Calculated properties

[PBEsol+D3] MgSe [R3m], I substituting for Se (site 3 of 3), 1 in 12 (remark: doubtful: the moment doesn't fit the electron count, so bands are partly filled on this k-mesh): net spin moment of the cell = 0.778 μB, largest spin moment on one atom = 0.019 μB
[PBEsol] ZnBa2O3 [C2/c, #15], Pt incorporated on the Zn sublattice (PtZn), 1 in 4: theoretical widest gap near the Fermi level = 1.537 eV, theoretical gap between filled and empty levels = 1.537 eV
[HSE06] In6Cu3Co [P3m1, #156]: density of states within about 0.2 eV of the Fermi level = 0.252 states/eV per atom
[PBEsol] ZnPd2Pt9 [P4/mmm, #123], neutral Zn vacancy defect (VZn), 48-atom cell, from the pure elements: formation energy = 2.3 eV
[AM05] Al2Nb3 [P4/mbm, #127], (100) facet, 7.0 Å film (remark: doubtful: it includes the strain energy of another functional's geometry): surface energy = 2.7 J/m2
[PBEsol] InCrHf2 [P4/mmm, #123], (110) facet, 11.5 Å film: surface energy = 1.9 J/m2
[HSE06] Au2ScMgSi2 [Amm2, #38], Ge incorporated on the Si sublattice (GeSi), 1 in 8: density of states within about 0.4 eV of the Fermi level = 0.252 states/eV per atom
[PBEsol+DMFT] MnSrGe [P4/nmm, #129]: largest lasting moment of a d shell in the paramagnet = 2.577 μB, largest instantaneous moment of a d shell = 3.008 μB
[PBEsol] HfSc2BaO6 [Pmc21, #26], neutral Sc-on-Ba antisite (ScBa), 40-atom cell, from the pure elements: formation energy = 0.4 eV
[HSE12] Bi2Te3, neutral Te vacancy defect (VTe) (site 3 of 3) in a sheet, 30-atom cell: theoretical widest gap near the Fermi level = 1.203 eV, theoretical gap between filled and empty levels = 1.203 eV
[r2SCAN] MoKCs2Br3Cl3 [Fmm2, #42]: volume = 34 Å³/atom
[r2SCAN] In3Ga4AlSb8 [Pm], Ge substituting for Sb (site 1 of 8), 1 in 16: lattice constant a = 7.708 Å, lattice constant b = 4.395 Å, lattice constant c = 14.76 Å, mean distance from the doped site to its 4 nearest neighbours = 2.546 Å, change in volume per atom = -1.417 %
[PBEsol] OsCoF6 [R-3, #148] (remark: doubtful: two programs disagree under PBEsol): Poisson's ratio (Hill average) = 0.052
[r2SCAN] ordered Sn0.25Ge0.75Se0.25Te0.75 [Cm, #8]: lattice constant a = 14.21 Å, lattice constant b = 4.197 Å, lattice constant c = 7.864 Å
[r2SCAN] TiNiSb [F-43m]: lattice constant a = 5.911 Å [measured: a = 5.878 Å (diffraction)]
[HSE03] In4Fe3 [C2/m, #12]: density of states within about 0.4 eV of the Fermi level = 0.282 states/eV per atom, spin polarisation near the Fermi level = -6.99 %, largest spin moment on one atom = 2.986 μB
[MACE-MPA-0 (machine-learned potential)] CoRuMnSi [F-43m, #216]: volume = 12 Å³/atom
[r2SCAN+SOC] VMo4 [C2/m], (010) surface, 4.4 Å film (remark: doubtful: it includes the strain energy of another functional's geometry): surface energy = 3.0 J/m2
[HSE06] ordered Sn0.2Si0.8 [I-4m2, #119], Ge incorporated on the Si sublattice (GeSi) (site 5 of 5), 1 in 40: theoretical widest gap near the Fermi level = 0.616 eV, theoretical gap between filled and empty levels = 0.616 eV
[PBEsol] Bi2Mg2Ca [Fmmm, #69]: density of states within about 0.4 eV of the Fermi level = 0.177 states/eV per atom
[r2SCAN] MoW2TaSi8 [C2/m, #12], neutral Ta-on-W antisite (TaW), 36-atom cell: density of states within about 0.4 eV of the Fermi level = 0.209 states/eV per atom
[HSE06] IrRh3 [I4/mmm], Au substituting for Rh (site 1 of 2), 1 in 24 (remark: doubtful: it includes the strain energy of another functional's geometry): substitution energy = 0.8 eV
[PBEsol] MgZnHfO4 [Cm]: electron effective mass = 0.40 m_e
[r2SCAN] In3Ga3As5Sb [Pmm2], Bi substituting for Sb, 1 in 4: lattice constant a = 4.213 Å, lattice constant b = 12.66 Å, lattice constant c = 6.008 Å, mean distance from the doped site to its 4 nearest neighbours = 2.757 Å, change in volume per atom = 0.647 %
[r2SCAN+SOC] Ga2InAg [P4/mmm, #123], Au incorporated on the Ag sublattice (AuAg), 1 in 8: substitution energy = -0.4 eV
[r2SCAN] L12 Pd3Sn [Pm-3m], Ir substituting for Pd, 1 in 24: theoretical gap between filled and empty levels = 0.000 eV
[HSE06] In3Rh2 [P-3m1, #164], (0001) facet, 21.9 Å film: work function = 4.2 eV
[LDA] AlIn5As6 [P-1, #2], neutral In-on-Al antisite (InAl), 48-atom cell: density of states within about 0.4 eV of the Fermi level = 0.492 states/eV per atom
[SevenNet-l3i5 (machine-learned potential)] Al5Ni4Ru [C2/m, #12], (110) facet, 7.7 Å film: surface energy = 1.7 J/m2
[HISS] BiSBr [P21/m, #11]: theoretical band gap = 2.4 eV [measured: BiSBr (SbSI type, Pnma): band gap 1.88 eV]
[PBEsol] NbCuO3 [P-1, #2], Zn incorporated on the Cu sublattice (ZnCu), 1 in 6: theoretical gap between filled and empty levels = 0.106 eV
[r2SCAN] epsilon carbide (Fe3C), neutral Fe vacancy defect (VFe), 24-atom cell: mean outward shift of the defect site's first shell of neighbours = -0.036 Å, largest shift of a host atom = 0.129 Å